- Ti2Ta3HgF2 [C2/m]: r2SCAN+rVV10 volume 16.5 Å³ per atom
- Zr2NCl [P-3m1, #164]: r2SCAN+rVV10 volume 17.2 Å³ per atom
- PtCo2O6 [P-31m, #162]: r2SCAN meta-GGA volume 11.0 Å³ per atom
- RbLaC2O6 [R-3m, #166]: r2SCAN meta-GGA volume 16.3 Å³ per atom
- Gd2OsIr3 [R-3m]: r2SCAN meta-GGA volume 18.1 Å³ per atom
- CuTiH [P4/nmm, #129]: r2SCAN meta-GGA volume 10.2 Å³ per atom
- Hg2KCsI6 [C222_1, #20]: DFT (PBE) volume 91.8 Å³ per atom
- HfZnN2 [Pna2_1, #33]: r2SCAN meta-GGA volume 13.4 Å³ per atom
- TaPbSrTlO6 [R3, #146]: r2SCAN meta-GGA volume 14.3 Å³ per atom
- Pb2BaSb2 [P-3m1, #164]: optB86b-vdW volume 37.7 Å³ per atom
- NbPSe3 [R-3]: r2SCAN meta-GGA volume 23.3 Å³ per atom
- YAgO2 [R-3m]: r2SCANh volume 16.4 Å³ per atom
- MnAs2O5 [P1]: r2SCAN+U volume 15.4 Å³ per atom
- CrAs2O7 [P21]: r2SCAN meta-GGA volume 13.5 Å³ per atom
- Au2MnLu2 [P4/mbm, #127]: r2SCAN meta-GGA volume 21.7 Å³ per atom
- IrOsTi2 [Fm-3m, #225], no spin: r2SCAN meta-GGA volume 14.7 Å³ per atom
- TlScNa2 [Fm-3m, #225]: r2SCAN meta-GGA volume 24.4 Å³ per atom
- Li2NbCoAs2 [P-4m2]: r2SCAN meta-GGA volume 16.4 Å³ per atom
- PdPtTeO6 [P312]: r2SCAN meta-GGA volume 11.9 Å³ per atom
- CrMnS2 [R3m, #160]: r2SCAN meta-GGA volume 20.8 Å³ per atom
- Rb2Y8Se9 [R-3m]: r2SCAN meta-GGA volume 27.5 Å³ per atom
- Hf2ZnSrO6 [R3, #146]: r2SCAN meta-GGA volume 12.7 Å³ per atom
- strontium aluminum tantalate [R-3, #148]: DFT (PBE) volume 12.1 Å³ per atom
- SiBrF3 [Aem2, #39]: rev-vdW-DF2 volume 21.5 Å³ per atom
- ordered CoIn0.2Ga0.8 [R-3m, #166]: r2SCAN meta-GGA volume 12.4 Å³ per atom
- Li8Sb2O9 [P-1], no spin: r2SCAN meta-GGA volume 9.8 Å³ per atom
- anti-Ruddlesden–Popper Ca4As2O [I4/mmm]: r2SCAN+rVV10 volume 22.4 Å³ per atom
- Rb2FeCl5 [Cm]: r2SCAN+U+rVV10 volume 29.5 Å³ per atom
- Ti2LuKO6 [R-3, #148]: r2SCAN+U volume 13.1 Å³ per atom
- Pb2Rb2Ge2O9 [Cmcm, #63]: r2SCAN meta-GGA volume 16.2 Å³ per atom
- CuSr2F6 [Cmce, #64]: r2SCAN+rVV10 volume 14.7 Å³ per atom; vs lab value: volume = 14.88 Å³/atom (diffraction)
- Th2In [I4/mcm]: r2SCAN meta-GGA volume 30.8 Å³ per atom